Calculated properties

HSE06 gives the (110) surface plane of Mo₈Ta (I4/mmm, tetragonal) (6.7 Å film) a vacuum work function of 4.8 eV.

PBEsol predicts that the neutral H interstitial in SnCd₆O₈ (Fm3̄m, cubic) (30-atom cell, from the pure elements) (remark: doubtful) has a ΔEf of -0.1 eV.

HSE06 predicts that the (110) surface of Ca2Ru3O8 (C2/m) (9.9 Å film) has a largest local magnetic moment (spin contribution) of 1.331 Bohr magnetons.

PBEsol predicts that the (001) surface plane of B20 chromium monogermanide (P2₁3, cubic) (9.4 Å film) (remark: doubtful) has an average nearest-neighbor distance ⟨dNN⟩ of 2.368 Å, a film thickness (nucleus to nucleus) of 8.174 Å and a min. internuclear distance of 2.224 Å.

r2SCAN+rVV10 gives CaNiIn4 (Cmcm) a volume per atom of 22 Å^3/atom. In the lab, CaNiIn4 (Cmcm) shows a volume of 22.13 Å³/atom (diffraction).

r2SCAN gives La at the Ba position in In₃Pd₄MgBa₂ (C222, orthorhombic) (1 in 6) a substitution energy of -0.3 eV.

HSE12 predicts that TiRh2Ge (I4/mmm) has a theoretical E_gap of 0.0 eV.

HSE12s gives TaTiHf₂S₂Te₅Se (Pm, monoclinic) a DOS within ~0.4 eV of EF of 0.347 states/eV per atom.

r2SCAN+rVV10 gives O at the N position in Al₂InNAs₂ (Cm, monoclinic) (1 in 6) a substitution energy of -2.7 eV.

PBEsol gives SnCoMg₂ (P6₃/mmc, hexagonal) a DOS within ~0.2 eV of EF of 0.569 states/eV per atom, a G_VRH of 44.81 GPa, an aggregate Young's modulus Y (VRH) of 113.3 GPa, a single-crystal elastic constant C11 of 161.8 GPa, a single-crystal elastic constant C12 of 85.52 GPa and a single-crystal elastic constant C13 of 36.39 GPa.

PET-OMat-S (machine-learned potential) predicts that the (11-20) surface of BaLa2Co (R3m) (4.1 Å film) has a specific surface energy of 0.3 J/m^2.

r2SCAN+D3(BJ)-ATM+SOC predicts that Y at the Ba position in cubic NbBaO₃ (1 in 8) (remark: doubtful) has a DOS within ~0.4 eV of EF of 0.302 states/eV per atom.

HSE12 gives the (101̄1) surface plane of lanthanum yttrium oxide (LaYO₃) (P6/mmm, hexagonal) (12.1 Å film) a theoretical E_gap of 4.0 eV.

r2SCAN+D3(BJ) gives Hf4ZrSe10 (C2/m) a theoretical min. direct gap of 1.113 eV.

r2SCAN gives the (100) surface plane of GaIr₂LaGe (P4/nmm, tetragonal) (6.3 Å film) a DOS within ~0.2 eV of EF of 0.514 states/eV per atom.

optPBE-vdW predicts that Y2Cu2Ga (Cmmm) has a DOS within ~0.2 eV of EF of 0.708 states/eV per atom.